Calculated properties

When Hf3CN2 (P2/m, monoclinic) (+3% biaxial strain in (100), no Poisson relaxation) is calculated with PET-OMAD-S (machine-learned potential), the E_strained − E_unstrained is 36.17 meV per atom and the direction-averaged in-plane stress σip (positive for tension) is 15.63 GPa.
When Bi2Sb2P3Br3 (Cm) is calculated with r2SCAN meta-GGA, the electronic DOS in a window of about ±0.2 eV centered on the Fermi energy is 0.266 states/eV per atom.
When In6WO12 (R-3, rhombohedral) is calculated with PBEsol+U, the mean atomic volume is 12.4 Å³ per atom. Experiment gives In6WO12 (R-3) a volume of 12.19 Å³/atom (diffraction).
We ran GGA-PBEsol on defect chalcopyrite CdIn2Te4 (I-4) (+0.8% uniaxial strain along [001]) and found that its lowest zone-center optical phonon frequency (negative if imaginary) is 45.13 cm-1.
When Zr3P2S3 (P-62m, hexagonal) is calculated with PET-OMat-S (machine-learned potential), the lowest zone-center optical phonon frequency (negative if imaginary) is 36.27 cm-1.
We ran GGA-PBEsol on MoRhIr2 (P3m1, trigonal) (lattice fixed to that of MoRhCo2) and found that its in-plane ρλ product is 5.489 10⁻¹⁶ Ω m² and its bulk resistivity × MFP, c direction is 7.918 10⁻¹⁶ Ω m².
When MgCo2O4 (Fd-3m) (started as Fd-3m) is calculated with GGA-PBE, the ΔHf is -1.54 eV per atom.
We ran PET-MAD-S 1.6 (machine-learned potential) on MgReN2 (P63/mmc, hexagonal) (remark: without LO-TO splitting) and found that its highest-frequency Γ mode without LO–TO splitting is 679 cm-1.
We ran PET-OMAD-S (machine-learned potential) on CsN2 (I4/mmm) and found that its mean atomic volume is 25.4 Å³ per atom.
When TlFeHf2F11 (C2/m) is calculated with PBE+U, the cell length a is 9.589 Å, the b-axis length is 7.301 Å, the c lattice constant is 7.766 Å and the angle β between the conventional lattice vectors a and c is 115.5 degrees.
When Bi2Sb2Se3Te3 (Cm, monoclinic) is calculated with RPBE+D3 (remark: doubtful: it includes the strain energy of another functional's geometry), the ΔHf is -0.24 eV per atom.
When RuCo2PtAl4 (Cmmm, orthorhombic) (biaxially strained by -0.5% in the (001) plane) is calculated with GGA-PBEsol, the mean atomic volume is 12.4 Å³ per atom.
When TaMo3 (Immm, orthorhombic) is calculated with GGA-PBEsol, the ΔHf is -0.12 eV per atom.
We ran HSE06@PBE on Al2PAs (P3m1, trigonal) (biaxially strained by -1% in the (0001) plane) and found that its calculated lowest direct band-gap energy E_dir is 2.926 eV.
We ran PET-OMat-S (machine-learned potential) on Ga5AlN6 (R3, rhombohedral) and found that its bulk elastic modulus is 172 GPa.
We ran GGA-PBE on W3Ag (P2/m, monoclinic) (under 7.5 GPa) and found that its electronic DOS in a window of about ±0.2 eV centered on the Fermi energy is 0.639 states/eV per atom.
When TiGeSi4N8 (I-4, tetragonal) is calculated with GGA-PBE, the density ρ is 3.847 g/cm^3, the mean distance to the closest neighbouring atom is 1.779 Å, the cell length a is 6.674 Å, the c lattice constant is 6.685 Å and the average Ti-site bond length (4 nearest neighbors) is 1.913 Å.
When InGaAlSb3 (P3m1) is calculated with GGA-PBEsol (remark: without LO-TO splitting), the highest-frequency Γ mode without LO–TO splitting is 313 cm-1.
We ran GGA-PBE on HfZr3S8 (R-3m, rhombohedral) (under 7.5 GPa) and found that its mean atomic volume is 19.1 Å³ per atom.
When CoPd (P-6m2, hexagonal) is calculated with r2SCAN+rVV10, the net magnetization is 1.16 μB/atom. When CoPd (alloy, Fm-3m) is measured, the saturation moment per atom is 1.165 μB (magnetic induction).
When cubic CsPbBr3 (Pm-3m, cubic) (under 2 GPa) is calculated with GGA-PBE, the bulk elastic modulus is 27 GPa. Experiment gives CsPbBr3 (Pnma) at ambient pressure a bulk modulus of 15.5 GPa.
When Al4SbPAs2 (Pm) (+0.75% uniaxial strain along [001]) is calculated with PET-MAD-S 1.6 (machine-learned potential), the mean atomic volume is 23.9 Å³ per atom.
We ran GGA-PBE on KLaHf2O6 (Amm2, orthorhombic) (remark: doubtful) and found that its conduction-band effective mass is 0.78 m_e.
When AlTaO4 (P-4m2, tetragonal) is calculated with PBE0, the calculated electronic band gap is 5.31 eV.